Calculated properties

Formula & Space group & Theory & Result & expt. \\
\hline
cubic EuO & Fm3̄m, cubic & AM05 & unit-cell edge length a 4.974 angstrom & a = 5.142 Å (fcc monoxide) \\
tetragonal Tl₆SI₄ & P4/mnc, tetragonal & MS2 & unit-cell edge length a 9.211 angstrom; c-axis length 9.680 angstrom & a = 9.176, c = 9.588 Å (293 K, diffraction) \\